{"formula": "BaCu2", "sg": "P6/mmm, No. 191", "xc": "DFT-HSE06", "lowest optical phonon at the zone centre (negative if imaginary) [cm⁻¹]": 96.29}
{"formula": "Mn2Ni3Cu", "sg": "P4/mmm, No. 123", "xc": "BEEF-vdW", "formation energy [eV/atom]": -0.10}
{"formula": "GaAl3N3P", "sg": "Cm", "case": "-1.5% biaxial strain in the (010) plane", "xc": "DFT (LDA)", "energy relative to the unstrained cell [meV/atom]": 4.791, "mean in-plane stress, positive in tension [GPa]": -4.330}
{"formula": "SrPtSi3", "sg": "I4mm, No. 107", "xc": "DFT-PBEsol", "bulk modulus [GPa]": 109}
{"formula": "CoPtF6", "sg": "R-3, No. 148", "case": "biaxial ε_∥ = -0.8%, (10-10) plane", "xc": "DFT-r2SCAN", "largest spin moment on one atom [μB]": 2.687, "energy relative to the unstrained cell [meV/atom]": 0.426, "mean in-plane stress, positive in tension [GPa]": -0.693}
{"formula": "LiSr2CuO4", "sg": "P4/mmm, No. 123", "xc": "HSE03+SOC", "elastic constant C13 [GPa]": 37.53, "elastic constant C33 [GPa]": 189.1, "elastic constant C44 [GPa]": 47.08, "Poisson's ratio (Hill average)": 0.274, "longitudinal speed of sound in a polycrystal [km/s]": 5.913, "transverse speed of sound in a polycrystal [km/s]": 3.301}
{"formula": "Cu2NiSn", "sg": "P4/mmm, No. 123", "xc": "DFT-PBEsol", "calculated band gap [eV]": 0.00}
{"formula": "BaCa2O3", "sg": "Immm", "xc": "Hartree-Fock+SOC", "elastic Debye temperature [K]": 461.1}
{"formula": "CeSnO4", "sg": "P4/mmm, No. 123", "xc": "r²SCAN+rVV10", "volume [Å³/atom]": 12.2}
{"formula": "SrHg2In2", "sg": "I4/mmm", "xc": "LAK", "density of states within about 0.2 eV of the Fermi level [states/eV per atom]": 0.344}
{"formula": "TaRuIrAl", "sg": "Pmmm, No. 47", "xc": "DFT (LDA)", "density of states within about 0.2 eV of the Fermi level [states/eV per atom]": 0.477, "mean Fermi velocity [10⁵ m/s]": 4.963}
{"formula": "HfCoNiSi2", "sg": "I-4m2, No. 119", "xc": "HSE12", "calculated band gap [eV]": 0.00}
{"formula": "HfTa2WO10", "sg": "P4mm", "case": "+5.4% shear strain between [110] and [001]", "xc": "DFT-PBEsol", "lowest optical phonon at the zone centre (negative if imaginary) [cm⁻¹]": 26.54}
{"formula": "Na2PbGeTe4", "sg": "I-42m, No. 121", "xc": "r²SCAN+rVV10", "volume [Å³/atom]": 30.5}
{"formula": "Zr4In2CO", "sg": "P-3m1, No. 164", "xc": "r²SCAN+SOC", "density of states within about 0.2 eV of the Fermi level [states/eV per atom]": 0.480}
{"formula": "ε-titanium monoxide", "case": "under biaxial strain of -2.4% in the (10-10) plane, other dimensions fixed", "xc": "GFN1-xTB (tight binding)", "density of states within about 0.2 eV of the Fermi level [states/eV per atom]": 0.786, "energy relative to the unstrained cell [meV/atom]": 13.59, "mean in-plane stress, positive in tension [GPa]": -10.45}
{"formula": "ordered Hf0.5Ti0.5Ru", "sg": "Fm-3m, No. 225", "case": "biaxial ε_∥ = -1.2%, (001) plane", "xc": "DFT-PBEsol", "calculated band gap [eV]": 0.00}
{"formula": "AuNCO", "sg": "P21/m, No. 11", "xc": "HSE06+D3", "calculated smallest direct gap [eV]": 3.998}
{"formula": "AgAlSeS", "sg": "I212121, No. 24", "xc": "DFT-r2SCAN", "mean electron effective mass [m_e]": 0.21}
{"formula": "fcc yttrium dihydride", "xc": "DFT-PBEsol", "volume [Å³/atom]": 11.4, "expt.": "volume 11.71 Å³/atom (diffraction)"}
{"formula": "Pd4NiAu", "sg": "P4/mmm, No. 123", "xc": "MACE-MPA-0 (machine-learned potential)", "bulk modulus [GPa]": 151}
{"formula": "Ga5AlSb5As", "sg": "P3m1, No. 156", "xc": "DFT-PBEsol", "calculated band gap [eV]": 0.00}
{"formula": "Fe4Al3", "sg": "I4/mmm, No. 139", "case": "[001] axis strained uniaxially by +3%", "xc": "DFT-r2SCAN", "lattice constant a [Å]": 2.998, "lattice constant c [Å]": 20.00, "density [g/cm³]": 5.621, "mean distance to the nearest neighbour [Å]": 2.499, "shortest distance from Fe to its first shell of neighbours [Å]": 2.461, "longest distance from Fe to its first shell of neighbours [Å]": 3.192}
{"formula": "NiIn2", "sg": "Fm-3m", "case": "+1% biaxial strain in the (001) plane", "xc": "DFT-r2SCAN", "density [g/cm³]": 8.074, "mean distance to the nearest neighbour [Å]": 2.681, "shortest distance from Ni to its first shell of neighbours [Å]": 2.681, "longest distance from Ni to its first shell of neighbours [Å]": 2.681, "strain normal to the (001) plane [%]": -0.752}
{"formula": "ordered LuW0.5Mo0.5", "sg": "P4mm, No. 99", "case": "lattice parameters set to Sc2WMo values", "xc": "DFT-PBEsol", "phonon-limited resistivity at 300 K [μΩ cm]": 21.1}
{"formula": "Te2SeSO8", "sg": "Cm", "xc": "DFT-PBEsol", "mean electron effective mass [m_e]": 0.51}
{"formula": "PtAu", "sg": "P63/mmc, No. 194", "xc": "DFT-PBEsol", "resistivity times mean free path, ρλ (in the basal plane) [10⁻¹⁶ Ω m²]": 7.323, "resistivity times mean free path, ρλ (along c) [10⁻¹⁶ Ω m²]": 12.42, "energy relative to the CuPt type structure [meV/atom]": 16.83}
{"formula": "V3Cu2", "sg": "I4/mmm, No. 139", "xc": "HSE12s", "density of states within about 0.2 eV of the Fermi level [states/eV per atom]": 0.539}
{"formula": "Cd6Hg2Se5Te3", "sg": "P3m1", "xc": "DFT-r2SCAN", "formation energy [eV/atom]": -0.56}
{"formula": "RbPbIrH6", "sg": "P3m1", "xc": "DFT (LDA)", "hole mass (harmonic mean over directions) [m_e]": 1.558}
{"formula": "chalcopyrite magnesium silicon phosphide", "sg": "I-42d, No. 122", "xc": "DFT-PBEsol", "lowest optical phonon at the zone centre (negative if imaginary) [cm⁻¹]": 114.4, "mean lattice thermal conductivity at 300 K [W/(m K)]": 18.21, "lattice thermal conductivity across the c axis at 300 K [W/(m K)]": 18.84, "lattice thermal conductivity along the c axis at 300 K [W/(m K)]": 16.94, "mean lattice thermal conductivity at 300 K with a single isotope of each element [W/(m K)]": 18.57}
{"formula": "In5Sb3As2", "sg": "C2", "xc": "DFT-HSE06", "volume [Å³/atom]": 32.2}